First-principles data

| Crystal | Symmetry | System | Method | Volume per atom [A^3/atom] | expt. |
|---|---|---|---|---|---|
| InAl2N2As | P3m1 | - | optB88-vdW | 16.2 | - |
| InGa2PAs2 | Imm2 | -2% biaxial strain in the (001) plane | GGA-PBEsol | 23.0 | - |
| orthorhombic GeS | Pnma | - | rev-vdW-DF2 | 20.8 | volume 20.54 Å³/atom (diffraction) |
| β-cristobalite-type GeO2 | I-42d | - | GGA-PBEsol | 16.1 | GeO2 (P42/mnm): volume 9.26 Å³/atom (diffraction) |